Computed values

| formula | space group | system | experiment | theory | remark | result |
|---|---|---|---|---|---|---|
| Rh3YB2 | P6/mmm, no. 191 | Cl_B center, sublattice concentration 1/12 | - | r2SCAN-L | doubtful: it includes the strain energy of another functional's geometry | substitution energy 1.5 eV |
| BeHgZnTe3 | Imm2 | (010) surface, 6.4 Å film | - | r²SCAN | - | theoretical smallest direct gap 1.385 eV |
| TaCo6Si6 | P6/mmm | (10-11) surface, 10.9 Å film | - | BEEF-vdW | - | density of states within about 0.2 eV of the Fermi level 0.621 states/eV per atom |
| Ba2CdAsBi | Cmc21 | (110) surface, 18.3 Å film | - | HISS | - | theoretical band gap 0.9 eV |
| Al2In3P4Sb | R3m, no. 160 | - | - | r²SCAN | - | theoretical smallest direct gap 0.800 eV |
| Ti3Hf2C2N3 | Imm2 | neutral N vacancy (site 2 of 3), 50-atom cell | - | HSE12 | - | density of states within about 0.4 eV of the Fermi level 0.243 states/eV per atom |
| NiAs-type BaO | - | (10-10) surface plane, 6.5 Å thin film | bulk BaO (phase not stated): band gap = 3.8 eV (123 to 303 K) | mBEEF | - | theoretical band gap 1.3 eV |
| CuSrAs | - | (11-20) thin film, ~8 Å thick, indexed on the ordered crystal's axes | - | GGA-PBEsol | - | electron affinity 3.1 eV |
| Pt2Co | I41/amd, no. 141 | (110) surface plane, 4.0 Å thin film | - | GGA-PBEsol | - | work function 5.0 eV |
| AlZr2C | Cmcm, no. 63 | - | - | HSE12s | - | density of states within about 0.4 eV of the Fermi level 0.294 states/eV per atom |
| Cu2RuY8 | C2/m, no. 12 | (100) surface plane, 8.1 Å thin film | - | GGA-PBEsol | - | density of states within about 0.2 eV of the Fermi level 1.101 states/eV per atom |
| Ga3RhCa3Ge2 | P-62m, no. 189 | Ge_Ga (q = 0) center, 27-atom supercell | - | HSE06 | - | density of states within about 0.4 eV of the Fermi level 0.353 states/eV per atom |
| Ag3GaBi3S8 | R-3m | neutral Ag-on-S antisite (6-fold site), 30-atom cell, from the pure elements | - | r²SCAN | - | formation energy 1.3 eV |
| Mo2AsS2 | P21/m, no. 11 | (110) surface plane, 11.2 Å thin film | - | r²SCAN | doubtful: the cell's symmetry or starting geometry may have kept it from a lower structure | work function 3.8 eV |
| Rb2SiH5F | I4mm | neutral F vacancy, 36-atom cell | - | AM05 | - | net spin moment of the cell 1 μB; largest spin moment on one atom 0.032 μB |
| CuPd4 | I4/mmm, no. 139 | (110) surface plane, 5.8 Å thin film | - | GGA-PBEsol | - | theoretical band gap 0.0 eV |
| Ir3Nb | R-3m, no. 166 | - | - | revTPSS | - | density of states within about 0.4 eV of the Fermi level 0.426 states/eV per atom |
| InAgSe2 | R-3m, no. 166 | Cu_Ag center, sublattice concentration 1/7 | - | PET-OMat-S (machine-learned potential) | - | substitution energy 0.4 eV |
| Zn2Ge2Sb3As | C2 | - | - | GGA-PBEsol | - | mean distance from As to its 4 nearest neighbours 2.461 Å; mean distance from Sb to its 4 nearest neighbours 2.631 Å |
| BaGa2Ge2 | Cmcm | - | - | HSE06 | - | theoretical band gap 0.0 eV |
| Mo5Nb4Ti | P4/mmm, no. 123 | - | - | PET-OMAD-S (machine-learned potential) | - | lowest optical phonon at the zone centre (negative if imaginary) 40.55 cm⁻¹ |
| URhAl | P-62m | Ag substituting for Rh (next to 6 Al and 3 U), 1 in 9 | - | LDA | doubtful: it includes the strain energy of another functional's geometry | substitution energy 2.2 eV |
| Al4SrO7 | C2/c, no. 15 | - | a = 13.039, b = 9.011, c = 5.536 Å (crystal structure refinement, on the paper's own axes) | r²SCAN | - | lattice constant a 13.06 Å; lattice constant b 9.030 Å; lattice constant c 5.549 Å |
| SrInP | Pnma | (100) surface, 7.4 Å film | - | LDA | - | density of states within about 0.2 eV of the Fermi level 0.400 states/eV per atom |